Computed values

HSE06@PBE run on Mo2SSe2Te (P21/m) finished: computed band gap = 1.37 eV
PBEsol run on cubic tricesium hexafluoroaluminate(110) surface, 6.5 Å thin film finished: computed smallest direct gap = 5.005 eV
PBEsol run on SnGeSi (P3m1), (11-20) surface, 6.2 Å film, hydrogen-capped finished: electron affinity = 3.37 eV
PET-MAD-S 1.6 (machine-learned potential) run on MgZnO2 (P-4m2) finished: bulk modulus = 134 GPa
HSE06@PBE run on m-zirconium oxide(010) surface, 10.5 Å thin film finished: computed smallest direct gap = 3.514 eV [experiment: bulk ZrO2 (monoclinic, P21/c): smallest direct gap 5.3 eV (electron energy loss spectroscopy)]
PBEsol run on RuIrSi2 (P4/mmm), point defect In_Ir, 1-in-8 replacement finished: density of states within about 0.4 eV of the Fermi level = 0.659 states/eV per atom
HSE06 run on arsenic(III) selenide (As2Se3) (C2/m), 2D sheet, number of layers: 1 finished: electron affinity = 4.22 eV
PBE run on 3C-SiC (F-43m), (110) surface, 9.3 Å film, hydrogen-capped finished: ionization potential = 5.09 eV
PBE run on MnNiAl(11-20) surface (P63/mmc), 8.3 Å thin film finished: net magnetic moment = 1.15 μB per atom
PBE run on InAl5 (C2/m) (remark: doubtful: the cells may differ in a second way, such as a distortion that only some of them made, so their differences needn't come from the stated change) finished: lattice constant a = 5.199 Å, lattice constant b = 8.825 Å, lattice constant c = 5.093 Å
PBE run on niobium phosphide (NbP) (I41md) finished: lattice constant a = 3.342 Å, lattice constant c = 11.45 Å, density = 6.438 g/cm³, mean distance to the nearest neighbour = 2.542 Å, shortest distance between two atoms = 2.542 Å [experiment: a = 3.34, c = 11.408 Å (β), density 6.5 g/cm³ (tetragonal, 298 K)]
MACE-MPA-0 (machine-learned potential) run on InAlO3(010) surface (Cc), 9.1 Å thin film finished: surface energy = 1.18 J/m²
MACE-MPA-0 (machine-learned potential) run on Cs2AgInCl6 double perovskite (Fm-3m) finished: volume = 30.6 Å³ per atom [experiment: volume 28.68 Å³/atom (213 K, diffraction)]
rev-vdW-DF2 run on Ge2SbGaTe5 (P3m1), neutral Te vacancy (next to 6 Ge), 36-atom cell finished: density of states within about 0.4 eV of the Fermi level = 0.336 states/eV per atom
PBE run on Ni3Fe (I4/mmm), Ga substituting for Fe, 1 in 8 finished: density of states within about 0.4 eV of the Fermi level = 1.000 states/eV per atom, spin polarisation near the Fermi level = -54.36 %, net spin moment of the cell = 32.82 μB, largest spin moment on one atom = 2.827 μB
PBEsol run on ScP (P63/mmc), (11-20) surface, 5.5 Å film finished: computed band gap = 0.00 eV [experiment: bulk ScP (Fm-3m): band gap 1.1 eV (p to d gap)]